Simulation summary

Calculations on Mg2CdHg4Se7 [R3m, No. 160] with r2SCAN meta-GGA yield a volume of 29 Å³ per atom.

With GGA-PBEsol, we obtain for Pb4Sn2SeSTe4 [Cm, No. 8] a volume of 30 Å³ per atom.

With r2SCAN+SOC, we obtain for kesterite CuAgZnSnS4 a volume of 21 Å³ per atom.

Calculations on LaCoNiAs2 [I-4m2] (-3% uniaxial strain along [001]) with MACE-MPA-0 (machine-learned potential) yield a volume of 17 Å³ per atom.

Calculations on Na2HgSiS3Se [Cm, No. 8] with r2SCAN+D3(BJ)-ATM yield a volume of 23 Å³ per atom.

Calculations on InBrI2 [Cm, No. 8] with PET-OMAD-S+D3(BJ) (machine-learned potential) yield a volume of 36 Å³ per atom.

With r2SCAN meta-GGA, we obtain for Mg2Pb4Se5Te [P3m1, No. 156] a volume of 35 Å³ per atom.

With PET-OMAD-S (machine-learned potential), we obtain for La2AgCd3 [P-6m2, No. 187] a volume of 25 Å³ per atom.

With r2SCAN meta-GGA, we obtain for ScMoFe4 [F-43m, No. 216] (remark: doubtful) a volume of 14 Å³ per atom.

Calculations on LiIn3As2Te2 [P-4m2, No. 115] with PET-OMat-S (machine-learned potential) yield a volume of 32 Å³ per atom.

Calculations on L21 LaAg2In with HSE06 hybrid DFT yield a volume of 24 Å³ per atom. Measurements on it find a volume of 22.90 Å³/atom (diffraction).

With GGA-PBEsol, we obtain for CaYNO [P4/mmm, No. 123] a volume of 14 Å³ per atom.

Calculations on BaPt2BAs [I4mm, No. 107] with r2SCAN+D3(BJ) yield a volume of 20 Å³ per atom.

Calculations on LaThN2I [P2_1/m, No. 11] (at 2 GPa) with r2SCAN+SOC yield a volume of 25 Å³ per atom.

Calculations on Ti3Mo3PtAl [R3, No. 146] with rev-vdW-DF2 yield a volume of 16 Å³ per atom.

Calculations on Ag2HgSnS3Se [Cm] (+2% uniaxial strain along [010]) with BEEF-vdW yield a volume of 27 Å³ per atom.

With GGA-PBEsol, we obtain for YRuCu [Imma] (-1% biaxial strain in the (001) plane) a volume of 16 Å³ per atom.

Calculations on Be2CdZn2S5 [R3m, No. 160] (at 8 GPa) with PET-OMAD-S (machine-learned potential) yield a volume of 17 Å³ per atom.

With GFN1-xTB (tight binding), we obtain for Bi3AlSe6 [R3m, No. 160] a volume of 24 Å³ per atom.

With HSE06 hybrid DFT, we obtain for strontium zincate (SrZnO2) [R-3m, No. 166] (+1.2% biaxial strain in the (0001) plane) a volume of 19 Å³ per atom. In the lab, unstrained SrZnO2 (Pnma) shows a volume of 13.90 Å³/atom (diffraction).

Calculations on InGaSe2 [P3m1] with PET-OMat-S+D3(BJ) (machine-learned potential) yield a volume of 27 Å³ per atom.

With r2SCAN meta-GGA, we obtain for Ca2MgAl6C6 [P-31m, No. 162] a volume of 13 Å³ per atom.

Calculations on Sr4BiMoH4 [Cmmm, No. 65] with HSE06 hybrid DFT yield a volume of 24 Å³ per atom.

With HSE06 hybrid DFT, we obtain for MgTlO6Cl [P312] a volume of 11 Å³ per atom.